DFT (PBEsol) gives LaPt$_2$Zn$_3$ (P6/mmm, No. 191) a second-order elastic constant C$_{33}$ of 223.4 GPa, a second-order elastic constant C$_{44}$ of 45.86 GPa, a Drude ħω_p (rms average over x, y and z) of 5.896 eV, a Drude plasma frequency for light polarized in the basal plane of 4.301 eV, an ω$_p$ ∥ c of 8.202 eV and an orientationally averaged ρλ figure of merit of 10.86 10⁻¹⁶ Ω m².

r2SCANh predicts that ordered PbSnS$_{1.5}$Te$_{0.5}$ (Amm2, No. 38) has a theoretical smallest direct gap of 1.182 eV.

r2SCANh predicts that chalcopyrite AgAlS$_2$ (pressure: 0.5 GPa) has a theoretical smallest direct gap of 3.211 eV. When AgAlS2 (I-42d) at ambient pressure is measured, the band gap is 3.13 eV (single crystal, room-temperature gap).

DFT (r2SCAN) gives MgIn$_2$SnO$_6$ (R3, No. 146) a theoretical band-gap energy of 2.50 eV.